First-principles data

Crystal & Space group & Case & experiment & Method & Remark & Result \\
\hline
CaMn$_2$Bi$_2$ & P2$_1$/m, No. 11 & - & CaMn2Bi2 (trigonal CaAl2Si2-type, P-3m1): ordered moment = 3.85 μB (for Mn, neutron diffraction) & optB86b-vdW & not the ground state & average DOS within approximately ±0.2 eV of the Fermi level 0.686 states/eV per atom; spin polarization around the Fermi energy -19.87 %; largest on-site spin moment 3.360 Bohr magnetons \\
NiAgCu$_3$ & R3m, No. 160 & - & - & HSE06 & - & average DOS within approximately ±0.2 eV of the Fermi level 0.248 states/eV per atom; spin polarization around the Fermi energy -9.91 %; largest on-site spin moment 1.168 Bohr magnetons \\
CsCl-type RhIn & - & -0.8% biaxial strain in the (110) plane & - & LDA & - & average DOS within approximately ±0.2 eV of the Fermi level 0.590 states/eV per atom; ⟨v$_F$⟩ 4.089 10⁵ m/s; strain energy 1.648 meV atom⁻¹; average in-plane normal stress (+ tensile, − compressive) -2.166 GPa \\
Zr$_2$Zn & I4/mmm, No. 139 & - & - & TPSS & - & average DOS within approximately ±0.2 eV of the Fermi level 1.080 states/eV per atom; ⟨v$_F$⟩ 3.195 10⁵ m/s \\
Zr$_4$AuAlN$_2$ & P$\bar{6}$m2, No. 187 & - & - & LDA & - & average DOS within approximately ±0.2 eV of the Fermi level 0.521 states/eV per atom \\
CuAl2-type Zr$_2$Ni & - & +2.25% uniaxial strain along [110], other dimensions held & - & AM05 & - & average DOS within approximately ±0.2 eV of the Fermi level 1.110 states/eV per atom \\
ScAg$_2$Zn$_3$ & P6/mmm, No. 191 & - & - & r²SCAN & - & average DOS within approximately ±0.2 eV of the Fermi level 0.448 states/eV per atom; orientationally averaged unscreened plasma frequency 4.898 eV; free-carrier plasma energy in the ab plane 4.261 eV; Drude plasma energy ħω_p along the c axis 5.973 eV; direction-averaged ρλ 13.65 10⁻¹⁶ Ω m²; bulk resistivity × MFP, basal plane 16.29 10⁻¹⁶ Ω m² \\
Mg$_5$GaSn & P4/mmm, No. 123 & - & - & r²SCAN+SOC & - & average DOS within approximately ±0.2 eV of the Fermi level 0.267 states/eV per atom \\
Mo3B4 & Immm & - & - & r²SCAN-L & - & average DOS within approximately ±0.2 eV of the Fermi level 0.456 states/eV per atom \\
Sc$_3$RuAg$_2$ & P4/mmm, No. 123 & - & - & WC & - & average DOS within approximately ±0.2 eV of the Fermi level 0.694 states/eV per atom \\
RuNi3 & I4/mmm & - & - & r²SCAN & - & average DOS within approximately ±0.2 eV of the Fermi level 1.427 states/eV per atom; ⟨v$_F$⟩ 2.272 10⁵ m/s \\
Zr$_2$O & P$\bar{3}$m1, No. 164 & - & - & PBEsol & - & average DOS within approximately ±0.2 eV of the Fermi level 0.329 states/eV per atom; ⟨v$_F$⟩ 4.792 10⁵ m/s \\
SnGe$_2$ & P$\bar{3}$m1, No. 164 & - & - & BEEF-vdW & - & average DOS within approximately ±0.2 eV of the Fermi level 0.075 states/eV per atom \\
TiReSeTe$_3$ & P3m1, No. 156 & - & - & LDA (VWN) & - & average DOS within approximately ±0.2 eV of the Fermi level 0.642 states/eV per atom \\
SiNbC$_2$ & I4$_1$/amd, No. 141 & - & - & LDA & - & average DOS within approximately ±0.2 eV of the Fermi level 0.414 states/eV per atom \\
Ti3Mo2Rh & P4/mmm & - & - & HSEsol+SOC & - & average DOS within approximately ±0.2 eV of the Fermi level 0.846 states/eV per atom \\
Heusler ScPd$_2$In & - & - & - & PBEsol & - & average DOS within approximately ±0.2 eV of the Fermi level 0.491 states/eV per atom; ⟨v$_F$⟩ 6.412 10⁵ m/s \\
AlTe & P6$_3$/mmc, No. 194 & - & - & LDA & - & average DOS within approximately ±0.2 eV of the Fermi level 0.277 states/eV per atom; ⟨v$_F$⟩ 5.508 10⁵ m/s \\
ScRh3B2 & P6/mmm & +4.5% shear strain between [0001] and [1-100] & - & LDA & - & average DOS within approximately ±0.2 eV of the Fermi level 0.451 states/eV per atom; strain energy 8.975 meV atom⁻¹; shear stress component 5.245 GPa \\
Ni2CuAl & I4/mmm & -1% biaxial strain in the (001) plane & - & HSE06 & - & average DOS within approximately ±0.2 eV of the Fermi level 0.214 states/eV per atom; ⟨v$_F$⟩ 10.16 10⁵ m/s; strain energy 1.003 meV atom⁻¹; average in-plane normal stress (+ tensile, − compressive) -1.508 GPa \\
Sc2TiB6 & P6/mmm & - & - & r²SCAN+rVV10 & - & average DOS within approximately ±0.2 eV of the Fermi level 0.257 states/eV per atom \\
TiAu$_2$Al & Fm$\bar{3}$m, No. 225 & on the lattice of TiAu2In & - & PBEsol & doubtful: the average over energy may be far from the value at the Fermi level itself, and can even change the other way & average DOS within approximately ±0.2 eV of the Fermi level 0.626 states/eV per atom \\
HfTa3CN3 & Pm-3m & - & - & r²SCAN-L & - & average DOS within approximately ±0.2 eV of the Fermi level 0.411 states/eV per atom \\
LaCo2Ge2 & I4/mmm & - & - & HISS & - & average DOS within approximately ±0.2 eV of the Fermi level 0.244 states/eV per atom \\